Crystal  Symmetry  System  Method  Remark  Result  lab value
Sc4Ni  I4/m  -  GGA-PBEsol  -  volume 20.3 Å3/atom  -
Fe2PdNi5  Pbam, no. 55  under biaxial strain of -0.5% in the (001) plane  MACE-MPA-0 (machine-learned potential)  -  strain energy 0.481 meV per atom; half-trace of the in-plane stress tensor (compression negative) -1.323 GPa  -
ordered Ga0.5Al0.5P  P6_3mc, no. 186  -  RPA@r2SCAN  -  formation energy per atom -0.37 eV/atom  -
neptunium monotelluride  Fm-3m, no. 225  -  LDA+SOC  -  total magnetic moment per atom 1.76 Bohr magnetons per atom  -
ZrTeSe4  C2/m, no. 12  -  DFT-LDA  -  calculated E_gap 0.50 eV  -
Fe6Pt3PdNi2  P4/mmm, no. 123  -  r²SCAN  -  formation energy per atom -0.20 eV/atom  -
NaAlTe2  I-42d, no. 122  -  optPBE-vdW  -  formation energy per atom -0.73 eV/atom  -
Zn7HgSe7Te  P3m1, no. 156  +1% strain applied along the [0001] axis  r²SCAN  -  strain energy 0.710 meV per atom; axial stress under uniaxial loading (tensile positive) 0.985 GPa  -
CrAu4  I4/m, no. 87  -  GGA-PBEsol  -  volume 16.4 Å3/atom  -
WTaCo8Al2  P3m1  -  GGA-PBEsol  -  volume 11.7 Å3/atom  -
C15H7Cl2N4O2  P2_1/c, no. 14  at a pressure of 1 GPa  rVV10  -  volume 10.8 Å3/atom  C15H7Cl2N4O2 (P21/c) at ambient pressure: volume = 11.85 Å³/atom (293 K, diffraction)
TaTi2O6  P-31m, no. 162  ordered, space group P-31m, 33% unlike pairs  MGGAC  -  D(E) averaged from about 0.4 eV below to about 0.4 eV above EF 0.393 states/eV per atom; electron spin polarization in an energy window around EF 63.15 %; max. atomic spin moment ms 0.442 Bohr magnetons  -
UPdSn  P6/mmm  -  optB86b-vdW  -  volume 20.4 Å3/atom  -
Ba3IrO6  C2/m  -  HSE  -  minimum first-shell distance around Ir 1.933 Å; maximum distance from Ir to its first-shell neighbors 1.936 Å  -
aluminium nitride  -  shear strain of +1.12% between the [11-20] and [1-100] directions  GLLB-SC  -  average electron effective mass 0.32 m0  -
GeSi5C5Sn  Pmm2, no. 25  -  TM  -  D(E) averaged from about 0.4 eV below to about 0.4 eV above EF 0.127 states/eV per atom  -
Fe2TeS6  P42/mnm  at 15 GPa  HSEsol  -  calculated E_gap 0.00 eV  -
Ag2ZnSnS3Te  Cm, no. 8  ordered, space group Cm, 50% unlike pairs  MS-PBEl  doubtful: it includes the strain energy of another functional's geometry  relative energy vs. the Cm ordering with 100% heteroatomic pairs 35.01 meV per atom  -
Sc4La4Sb3As  Amm2, no. 38  -  MACE-MPA-0 (machine-learned potential)  without LO-TO splitting  maximum zone-center phonon frequency (no LO-TO splitting) 214 cm-1  -
Be4RuGe  F-43m, no. 216  -  r²SCAN  -  formation energy per atom -0.23 eV/atom  -
Pt3AuPd2Cu6  I4mm, no. 107  under biaxial strain of +1.5% in the (100) plane  r²SCAN  -  strain energy 3.827 meV per atom; half-trace of the in-plane stress tensor (compression negative) 2.825 GPa  -
C9H9ClN2O2  P-1, no. 2  under biaxial strain of +2.4% in the (001) plane  r2SCAN+D3(BJ)  -  unit-cell edge length a 7.121 Å; b-axis length 7.454 Å; c lattice constant 9.105 Å; ρ_calc 1.559 g cm⁻³; average nearest-neighbor distance 1.197 Å; minimum first-shell distance around Cl 1.748 Å  C9H9ClN2O2 (P-1): a = 7.162, b = 7.417, c = 9.469 Å (298 K, X-ray diffraction, on the paper's own axes)
carbon disulphide  P4_2/mnm, no. 136  at a pressure of 1.5 GPa  r2SCAN+D3(BJ)  -  relative enthalpy ΔH vs. the Pnma polymorph 18.63 meV per atom  -
ordered CdSe0.8Te0.2  Immm, no. 71  -  HSE  -  calculated E_gap 0.00 eV  CdSe0.8Te0.2 (alloy, P63mc): band gap = 1.56 eV (film, optical absorption)